Computed values

FrLuTe2 [P6_3/mmc]; HSE06 hybrid DFT; calculated Eg (direct): 2.361 eV
ordered Sr0.5Ca0.5Au [Fm-3m]; r2SCAN meta-GGA; electronic DOS in a window of about ±0.2 eV centered on the Fermi energy: 0.673 states/eV per atom; Fermi velocity averaged over the Fermi surface: 6.716 10⁵ m/s; unscreened plasma energy averaged over polarisation directions: 6.086 eV; ρ0λ averaged over transport directions: 10.56 10⁻¹⁶ Ω m²
ordered Mg0.5Cd0.5S0.25Se0.75 [P3m1], -1% biaxial strain in the (11-20) plane; DFT (PBEsol); lowest Γ-point phonon frequency excluding acoustic modes (imaginary reported as negative): 29.68 cm⁻¹
antiperovskite Gd3AlC; HSE06 hybrid DFT; average volume per atom: 24.3 Å³ per atom
RbLiS [F-43m]; PET-MAD-S 1.6 (machine-learned potential); lowest Γ-point phonon frequency excluding acoustic modes (imaginary reported as negative): 41.86 cm⁻¹
Ga2Al3Se8 [C2/m]; r2SCAN meta-GGA; calculated bandgap energy: 0.00 eV
Li2CaMg3Au6 [Cmmm]; OFR2; average volume per atom: 17.6 Å³ per atom
ordered AlP0.8Sb0.2 [Imm2]; DFT (PBEsol); formation energy per atom: -0.45 eV per atom
WC-type molybdenum phosphide, +2.4% uniaxial strain along [1-100]; DFT (PBEsol); average volume per atom: 14.3 Å³ per atom; vs experiment: unstrained MoP (P-6m2): volume = 14.35 Å³/atom (diffraction)
ordered ZnGe0.5Si0.5N2 [Pm]; HSE06 hybrid DFT; calculated Eg (direct): 2.032 eV
RbIrSe2 [R3m]; LAK; calculated bandgap energy: 1.44 eV
Ba2HfSe4 [I4/mmm], +0.5% biaxial strain in the (001) plane; PBEsol+D3(BJ); E(ε) − E(0): 0.619 meV/atom; average of the two in-plane principal stresses (tension taken as positive): 0.662 GPa
Sr2Sc [R-3m]; DFT (PBEsol); lowest Γ-point phonon frequency excluding acoustic modes (imaginary reported as negative): 41.99 cm⁻¹
ZrSe2 [R-3m]; r²SCAN+rVV10; lowest Γ-point phonon frequency excluding acoustic modes (imaginary reported as negative): 113.5 cm⁻¹
ScPt2Zn3 [P6/mmm]; r²SCAN+D3(BJ); formation energy per atom: -0.72 eV per atom
RbSnScF6 [P1]; DFT (PBEsol); mh* (harmonic average over directions): 2.884 m0; G_Hill: 7.97 GPa; Young's modulus E in the Hill approximation: 20.13 GPa; νH: 0.263; polycrystalline longitudinal elastic wave velocity vl: 2.548 km s⁻¹